Calculated properties

In3AlAs2Sb2 (Fmm2) by HSE06 (remark: doubtful: it includes the strain energy of another functional's geometry) → ΔHf -0.31 eV atom⁻¹
NiGaAl (F-43m) by SevenNet-0 (machine-learned potential) → ΔHf -0.43 eV atom⁻¹
CuNiSn (P42/mmc) by AM05 (remark: doubtful: it includes the strain energy of another functional's geometry) → ΔHf -0.12 eV atom⁻¹
NbTaWMo (Cmm2) by PBEsol → ΔHf -0.08 eV atom⁻¹
CaPdAu6 (I4/mmm) by HSE06 → ΔHf -0.32 eV atom⁻¹
Ta2RuAl (Immm) by r2SCAN → ΔHf -0.37 eV atom⁻¹
CdZr3N (Pmmm) by r²SCAN+rVV10 → ΔHf -0.91 eV atom⁻¹
Lu2Si2Se7 (C2/m) by LDA (remark: doubtful: it includes the strain energy of another functional's geometry) → ΔHf -0.81 eV atom⁻¹
Pb2Ge2S3Se (R-3m) by r2SCAN → ΔHf -0.39 eV atom⁻¹
RuCo2GeSi2 (P4mm) by MS-PBEl → ΔHf -0.37 eV atom⁻¹
calcite CaCO3 (R-3c) by MACE-MPA-0 (machine-learned potential) → ΔHf -2.46 eV atom⁻¹; vs experiment: formation enthalpy = -1206.9 kJ/mol, or -2.5017 eV/atom (limestone (calcite), 298.15 K)
Al6P3AsSb2 (P3m1) by r2SCAN → ΔHf -0.50 eV atom⁻¹
WNi8 (I4/mmm) by PBEsol → ΔHf -0.08 eV atom⁻¹
CrSnO4 (P213) by r²SCAN+rVV10 → ΔHf -1.74 eV atom⁻¹
CaCu2P4 (I4/mmm) by SevenNet-0 (machine-learned potential) → ΔHf -0.39 eV atom⁻¹
Cd3PbSTe3 (P3m1) by BEEF-vdW → ΔHf -0.41 eV atom⁻¹
Ba2SrLu4O9 (R3) by r2SCAN → ΔHf -3.51 eV atom⁻¹
YHBr2 (P63/mmc) by PET-MAD-S 1.6+D3(BJ) (machine-learned potential) → ΔHf -1.92 eV atom⁻¹
MgHgTe2 (Pmn21) by PBEsol → ΔHf -0.42 eV atom⁻¹
La2IrNi2 (Immm) by vdW-DF-C09 → ΔHf -0.40 eV atom⁻¹
Co2FeAl (P4/mmm) by BLYP → ΔHf -0.32 eV atom⁻¹; vs experiment: Co2FeAl (alloy, Pm-3m): formation enthalpy = -90 kJ/mol (298 K, high-temperature direct synthesis calorimetry)
YCu2Sn (Fm-3m) by r2SCAN → ΔHf -0.38 eV atom⁻¹
KRb2BP2 (I4/mmm) by PBEsol → ΔHf -0.20 eV atom⁻¹
Ag3BiS4 (C2/m) by MACE-MPA-0 (machine-learned potential) → ΔHf -0.09 eV atom⁻¹